HSE06 gives the Co-Ga-Al compound Co<sub>6</sub>GaAl<sub>5</sub> in Cmmm (+0.5% (001) biaxial strain) a volume of 11.2 Å^3/atom.
r2SCAN gives the barium scandium silver selenide BaScAgSe<sub>3</sub> in P2<sub>1</sub>/m (-0.8% (001) biaxial strain) a volume of 25.9 Å^3/atom.
mBEEF gives the platinum oxide PtO<sub>2</sub> in Pa-3 (+1.2% (111) biaxial strain) a volume of 10.0 Å^3/atom.
PBEsol predicts that LiTiPt6 in P4/mmm has a volume of 14.4 Å^3/atom.
PBEsol gives the cadmium tungsten nitride CdWN<sub>2</sub> in P6<sub>3</sub>/mmc a volume of 11.2 Å^3/atom.
GFN1-xTB (tight binding) predicts that nevskite (BiSe) has a volume of 26.7 Å^3/atom. As measured, BiSe (Fm-3m) has a volume of 26.87 Å³/atom (diffraction).
r2SCAN gives ordered BaMg<sub>0.75</sub>Zn<sub>0.25</sub> in P4/mmm a volume of 39.7 Å^3/atom.
BEEF-vdW predicts that the tantalum telluride TaTe<sub>2</sub> in R-3m has a volume of 28.8 Å^3/atom. When TaTe2 (C2/m) is measured, the volume is 26.32 Å³/atom (diffraction).
r2SCAN gives tetragonal TiMg<sub>2</sub>O<sub>4</sub> a volume of 10.7 Å^3/atom.
vdW-DF2 predicts that the calcium tungsten oxide CaW<sub>2</sub>O<sub>6</sub> in P-31m (remark: doubtful: it relaxed to a cell whose proportions differ from the given one's by over 8%) has a volume of 13.9 Å^3/atom.
rev-vdW-DF2 predicts that AlCuOSe in P4/nmm has a volume of 13.8 Å^3/atom.
PBEsol gives BaSr2MgTe4 in Imma a volume of 35.3 Å^3/atom.
r²SCAN+D3(BJ) predicts that Ga4SeS3 in C2/m (C2/m order with 50% unlike pairs) has a volume of 22.3 Å^3/atom.
rev-vdW-DF2 gives ScPS<sub>4</sub> in P-1 (-0.75% (001) biaxial strain) a volume of 21.4 Å^3/atom.
r²SCAN+rVV10 gives the strontium magnesium gold silicide SrMgAuSi<sub>2</sub> in I-4m2 a volume of 20.2 Å^3/atom.
r2SCAN predicts that the Sn-Fe compound SnFe<sub>3</sub> in Pm-3m has a volume of 14.1 Å^3/atom. As measured, SnFe3 (P63/mmc) has a volume of 13.98 Å³/atom (diffraction).
PBEsol gives the Ti-Mn-Fe compound Ti<sub>4</sub>Mn<sub>3</sub>Fe in P4/mmm a volume of 12.6 Å^3/atom.
r2SCAN gives the strontium tin titanium oxide SrSn<sub>3</sub>Ti<sub>4</sub>O<sub>12</sub> in Amm2 a volume of 13.3 Å^3/atom.
r2SCAN gives InCl in Fm-3m a volume of 32.5 Å^3/atom. Measurements on InCl (P213) find a volume of 29.56 Å³/atom (diffraction).
r2SCAN gives CdAg<sub>2</sub>GeTe<sub>4</sub> in I-42m (under uniaxial strain of -4.5% in the [100] direction) a volume of 32.0 Å^3/atom.
HSE06 gives chalcopyrite AlAgS<sub>2</sub> (at 2 gigapascals) a volume of 20.8 Å^3/atom. As measured, AlAgS2 (I-42d) at ambient pressure has a volume of 20.80 Å³/atom (diffraction).
PBEsol+D3(BJ) gives Al<sub>2</sub>In<sub>2</sub>PAs<sub>3</sub> in Cmm2 (+1.5% (001) biaxial strain) a volume of 24.3 Å^3/atom.
PBEsol predicts that FeCoPd6 in P4/mmm has a volume of 13.9 Å^3/atom.
WC predicts that Au5Bi in P2/m has a volume of 18.9 Å^3/atom.